{"formula": "HfVNi2", "sg": "P4/mmm", "xc": "SevenNet-l3i5 (machine-learned potential)", "single-crystal elastic constant C44 [GPa]": 34.81, "VRH Poisson's ratio": 0.433, "longitudinal wave velocity of the polycrystalline aggregate [km s⁻¹]": 4.626, "transverse sound velocity v_t of the polycrystalline aggregate [km s⁻¹]": 1.590, "Debye temperature from elastic constants [K]": 222.5}
{"formula": "Ti4V2CN", "sg": "P-3m1", "xc": "SevenNet-0 (machine-learned potential)", "single-crystal elastic constant C44 [GPa]": 27.91}
{"formula": "Cu2InAlO4", "sg": "P-3m1", "xc": "SevenNet-0 (machine-learned potential)", "single-crystal elastic constant C44 [GPa]": 17.11, "VRH Poisson's ratio": 0.376, "longitudinal wave velocity of the polycrystalline aggregate [km s⁻¹]": 5.759, "transverse sound velocity v_t of the polycrystalline aggregate [km s⁻¹]": 2.568, "Debye temperature from elastic constants [K]": 375.2}
{"formula": "SnSi3", "sg": "P-4m2", "xc": "DFT-PBEsol", "single-crystal elastic constant C44 [GPa]": 56.21}
{"formula": "RuNiSi4", "sg": "P4/mmm", "xc": "PET-OMat-S (machine-learned potential)", "single-crystal elastic constant C44 [GPa]": 57.48}
{"formula": "4H-germanium", "case": "P63/mmc starting geometry", "xc": "Tersoff (force field)", "single-crystal elastic constant C44 [GPa]": 53.63, "VRH Poisson's ratio": 0.195, "estimated Vickers hardness (empirical correlation) [GPa]": 8.768, "longitudinal wave velocity of the polycrystalline aggregate [km s⁻¹]": 5.361, "transverse sound velocity v_t of the polycrystalline aggregate [km s⁻¹]": 3.301, "Debye temperature from elastic constants [K]": 383.4, "experiment": "Ge (Fd-3m): Poisson's ratio 0.207 (isotropic average of measured elastic constants), Vickers hardness 7.5 GPa (single crystal, 300 K), longitudinal speed of sound 5.41 km/s, transverse speed of sound 3.18 km/s (298 K, quasi-isotropic); Ge (diamond, Fd-3m): Debye temperature 370 K (0 K)"}
{"formula": "Hf8C5", "sg": "R-3m", "xc": "SevenNet-l3i5 (machine-learned potential)", "single-crystal elastic constant C44 [GPa]": 79.84}
{"formula": "NbIrAl2", "sg": "I-4m2", "xc": "PET-OMat-S (machine-learned potential)", "single-crystal elastic constant C44 [GPa]": 58.68, "VRH Poisson's ratio": 0.358}
{"formula": "Mg2SnSiO6", "sg": "R3", "xc": "SevenNet-0 (machine-learned potential)", "single-crystal elastic constant C44 [GPa]": 62.42, "VRH Poisson's ratio": 0.286, "longitudinal wave velocity of the polycrystalline aggregate [km s⁻¹]": 7.509, "transverse sound velocity v_t of the polycrystalline aggregate [km s⁻¹]": 4.111, "Debye temperature from elastic constants [K]": 625.9}
{"formula": "Cs2ZrPCl", "sg": "P-6m2", "xc": "PET-OMat-S (machine-learned potential)", "single-crystal elastic constant C44 [GPa]": 5.46, "VRH Poisson's ratio": 0.354, "longitudinal wave velocity of the polycrystalline aggregate [km s⁻¹]": 3.068, "transverse sound velocity v_t of the polycrystalline aggregate [km s⁻¹]": 1.457, "Debye temperature from elastic constants [K]": 141.9}
{"formula": "BaMnO2S", "sg": "P4/mmm", "xc": "CHGNet 0.3.0 (machine-learned potential)", "single-crystal elastic constant C44 [GPa]": 19.93, "VRH Poisson's ratio": 0.311, "longitudinal wave velocity of the polycrystalline aggregate [km s⁻¹]": 5.172, "transverse sound velocity v_t of the polycrystalline aggregate [km s⁻¹]": 2.708, "Debye temperature from elastic constants [K]": 356.5}
{"formula": "MnIrGa2", "sg": "P4/mmm", "xc": "PET-OMat-S (machine-learned potential)", "single-crystal elastic constant C44 [GPa]": 56.55, "VRH Poisson's ratio": 0.327, "longitudinal wave velocity of the polycrystalline aggregate [km s⁻¹]": 4.163, "transverse sound velocity v_t of the polycrystalline aggregate [km s⁻¹]": 2.110, "Debye temperature from elastic constants [K]": 291.5}
{"formula": "Fe3Cu3Sn2", "sg": "P-6m2", "xc": "MACE-MPA-0 (machine-learned potential)", "single-crystal elastic constant C44 [GPa]": 40.61}
{"formula": "La2Ru3Pt3B4", "sg": "P6/mmm", "xc": "PET-OMat-S (machine-learned potential)", "single-crystal elastic constant C44 [GPa]": 87.70}
{"formula": "Mn5Cu3", "sg": "I4/mmm", "xc": "MACE-MPA-0 (machine-learned potential)", "remark": "not the ground state", "single-crystal elastic constant C44 [GPa]": 93.03, "VRH Poisson's ratio": 0.293, "longitudinal wave velocity of the polycrystalline aggregate [km s⁻¹]": 4.972, "transverse sound velocity v_t of the polycrystalline aggregate [km s⁻¹]": 2.691, "Debye temperature from elastic constants [K]": 383.2}
{"formula": "Cu2CdSiO4", "sg": "P-3m1", "xc": "SevenNet-l3i5 (machine-learned potential)", "single-crystal elastic constant C44 [GPa]": 5.90}